As measured, unstrained SiO2 (P42/mnm) has an optical gap of 8.75 eV (single crystal, 290 K, optical absorption threshold). HSE06@PBE predicts that high quartz (SiO2) (+3% biaxial strain in the (10-10) plane) has a theoretical smallest direct gap of 7.343 eV.

GW (G0W0@LDA) predicts that SnBrI (P3m1) has a theoretical smallest direct gap of 2.833 eV.

PBE0 predicts that AlInSc2O6 (P-6m2) (on the lattice of Sc2GaAlO6) has a theoretical smallest direct gap of 5.596 eV.

r2SCAN predicts that Zn3Cd2MgO6 (Cm) (-1.5% uniaxial strain along [001]) has a theoretical smallest direct gap of 0.939 eV.

B3LYP gives ordered InP0.5Sb0.5 (P3m1) (+0.5% uniaxial strain along [0001]) (remark: doubtful: the k-mesh, or the interpolation on it, may be too coarse) a theoretical smallest direct gap of 0.531 eV.

When SnS1.25Se0.75 (alloy, P-3m1) is measured, the optical gap is 1.71 eV (300 K, piezoreflectance). HSE03 gives ordered SnS1.25Se0.75 (P3m1) a theoretical smallest direct gap of 1.217 eV.

r2SCAN gives SnGeSi2O8 (P3) a theoretical smallest direct gap of 4.182 eV.

PBEsol0 gives Ga4Te2SeS (P3m1) (-2.4% biaxial strain in the (0001) plane) a theoretical smallest direct gap of 1.638 eV.

HSE06 predicts that Ge2N2O (C2/m) has a theoretical smallest direct gap of 2.182 eV.

In experiments on NbLiO3 (R3c), the smallest direct gap is 3.8 eV (single crystal, optical absorption). PBE0@PBE predicts that paraelectric NbLiO3 has a theoretical smallest direct gap of 5.193 eV.

PBEsol predicts that Cd2MgTe3 (P3m1) (+2% biaxial strain in the (0001) plane) has a theoretical smallest direct gap of 0.875 eV.

HSE06@PBE gives TlCsBrF2 (Imm2) (remark: doubtful: the step to a band edge, which was taken from another method's bands, may not hold here) a theoretical smallest direct gap of 3.560 eV.